{"formula": "Sr6Pt2Au", "sg": "P-31m", "case": "-2.4% biaxial strain in the (0001) plane", "xc": "r²SCAN", "cell volume per atom [Å³ per atom]": 38.0}
{"formula": "Hf6CoGa2", "sg": "P-62m", "xc": "PET-OMat-S (machine-learned potential)", "cell volume per atom [Å³ per atom]": 19.3}
{"formula": "TlH2N", "sg": "P21/m", "case": "+0.5% biaxial strain in the (001) plane", "xc": "rev-vdW-DF2", "cell volume per atom [Å³ per atom]": 13.9}
{"formula": "In3Al3Se2Te4", "sg": "Cm", "case": "+0.5% biaxial strain in the (001) plane", "xc": "HSE06+D3", "cell volume per atom [Å³ per atom]": 32.7}
{"formula": "NaLaIn2I6", "sg": "R3", "case": "-3% uniaxial strain along [0001]", "xc": "HSE06", "cell volume per atom [Å³ per atom]": 45.8}
{"formula": "Hf2BAs", "sg": "Cmcm", "xc": "r²SCAN", "cell volume per atom [Å³ per atom]": 16.3}
{"formula": "Ti7Mn2", "sg": "C2/m", "xc": "r²SCAN", "cell volume per atom [Å³ per atom]": 15.4}
{"formula": "Pb2Ge3", "sg": "R3m", "xc": "PBEsol", "cell volume per atom [Å³ per atom]": 29.8}
{"formula": "Sc5Co4Pb", "sg": "P4/mmm", "xc": "PET-OMat-S (machine-learned potential)", "cell volume per atom [Å³ per atom]": 17.2}
{"formula": "FeCo4Ga3", "sg": "P4/mmm", "xc": "PET-OMat-S (machine-learned potential)", "cell volume per atom [Å³ per atom]": 11.9}
{"formula": "RuNiCu", "sg": "Imm2", "case": "+1.6% uniaxial strain along [010]", "xc": "PET-OMAD-S (machine-learned potential)", "cell volume per atom [Å³ per atom]": 11.8}
{"formula": "SrAu2GeTe4", "sg": "I222", "xc": "r²SCAN", "remark": "doubtful: it relaxed to a cell whose proportions differ from the given one's by over 8%", "cell volume per atom [Å³ per atom]": 32.8}
{"formula": "LiHf2Cl6", "sg": "P-31m", "case": "at 0.5 GPa", "xc": "BLYP", "cell volume per atom [Å³ per atom]": 22.8}
{"formula": "ScPd8", "sg": "I4/mmm", "xc": "r²SCAN", "cell volume per atom [Å³ per atom]": 15.3}
{"formula": "UIn", "sg": "P4/mmm", "xc": "HSE06", "remark": "doubtful: it relaxed to a cell whose proportions differ from the given one's by over 8%", "cell volume per atom [Å³ per atom]": 24.4}
{"formula": "HP3-SiS2", "xc": "HSE06", "cell volume per atom [Å³ per atom]": 22.6, "measured": "volume = 21.34 Å³/atom (diffraction)"}